rev-vdW-DF2 run on Ag2Co2AlGaO6 (Pmm2), no spin finished: electronic density of states near the Fermi level (within about 0.4 eV) = 0.467 states/eV per atom
MACE-MPA-0 (machine-learned potential) run on NbAlSr₃O₇ (I4mm, tetragonal), (001) biaxial strain, ε = +0.5% finished: V/N = 14 Å^3/atom
PET-OMAD-S (machine-learned potential) run on sodium iodide (NaI) (I4₁/amd, tetragonal) (remark: doubtful: it includes the strain energy of another functional's geometry) finished: formation enthalpy = -1.2 eV per atom [observed: NaI (Fm-3m): formation enthalpy = -287.9 kJ/mol, or -1.492 eV/atom (298 K, thermochemical table)]
revTPSS run on PtCu6 (R-3m) finished: electronic density of states near the Fermi level (within about 0.2 eV) = 0.329 states/eV per atom